Simulation summary

## CsNdTe2 in #166, (11-20) surface, 4.6 Å thin film
PBEsol results
remark: not the ground state
work function φ: 4.39 eV

## ordered Mg0.5Zn0.5O in #26, neutral vacancy on the Mg sublattice (V_Mg), 32-atom supercell
PBE results
total spin magnetic moment of the cell: 2 μB
largest atomic spin magnetic moment: 0.280 μB

## Bi2Te3 in R-3m, sheet, 3 layers
PBE+D3(BJ) results
theoretical bandgap: 0.47 eV
measured: Bi2Te3 (rhombohedral tetradymite, R-3m): band gap = 0.14 eV (film, 10 layers, 300 K, ARPES)

## beta-tungsten disilicide, (11-20) surface, 3.1 Å thin film
optB88-vdW results
remark: doubtful: it includes the strain energy of another functional's geometry
E_surf: 2.00 J/m^2

## fluorite-type nickel disilicide, (111) surface, 18.9 Å thin film
PBEsol results
theoretical bandgap: 0.00 eV

## ordered InSe0.5S0.5 in #186, 2D sheet, N = 3 layers
HSE06@PBE results
theoretical direct gap Eg,dir: 1.583 eV

## FeCo3Ni3Ge in #99
PBEsol results
density of states within about 0.4 eV of the Fermi energy: 1.008 states/eV per atom
spin polarisation near the Fermi level: -30.94 %
largest atomic spin magnetic moment: 2.507 μB

## Al3NPAs in #44, neutral As self-interstitial (As_i), 30-atom supercell
HSE06 results
theoretical HOMO-LUMO gap: 0.797 eV
total spin magnetic moment of the cell: 0.999 μB
largest atomic spin magnetic moment: 0.288 μB

## silicon carbide in #156, P atom occupying a Si lattice site (P_Si) (site 4 of 5), 5% P-doped
PBE results
remark: doubtful
total spin magnetic moment of the cell: 0.101 μB
largest atomic spin magnetic moment: 0.003 μB

## spinel CuTi2S4 in #227
LDA results
remark: doubtful
density of states within about 0.4 eV of the Fermi energy: 0.459 states/eV per atom

## ThIrGa in P31m, neutral Th vacancy, 27-atom cell
r2SCAN results
average outward movement of the atoms coordinating the defect site: -0.022 Å
largest displacement magnitude among host-lattice atoms: 0.146 Å

## cadmium(II) oxide in #225
LDA results
remark: doubtful
density of states within about 0.4 eV of the Fermi energy: 0.046 states/eV per atom

## Al3PN2 in #36, (110) surface, 5.0 Å thin film
MACE-MPA-0 (machine-learned potential) results
E_surf: 1.17 J/m^2

## CoFe in #74, (001) surface, 4.0 Å thin film
PBEsol results
nearest-neighbor distance averaged over all atoms: 2.350 Å
film thickness (nucleus to nucleus): 2.007 Å
shortest interatomic distance d_min: 2.350 Å

## tantalum(V) oxide in #65, (010) surface, 6.6 Å thin film
MACE-MPA-0+D3(BJ) (machine-learned potential) results
E_surf: 0.92 J/m^2

## AuSe in C2/m, (010) surface, 5.6 Å film
PBEsol results
density of states within about 0.2 eV of the Fermi energy: 0.412 states/eV per atom